Calculated properties

SrHg2Ga2 in #139
functional: DFT-HSE06
computed electronic band gap: 0.00 eV

Cs2KRbO4Cl2 in Cm
functional: DFT-PBEsol
computed electronic band gap: 0.00 eV

InGaN2 in #166, at 3 GPa
functional: MN15-L
computed electronic band gap: 1.19 eV
experimental value: In0.5Ga0.5N (alloy, wurtzite, P63mc): band gap = 1.75 eV (film, 295 K, optical absorption)

MgHg4STe4 in #119
functional: B3PW91
computed electronic band gap: 0.67 eV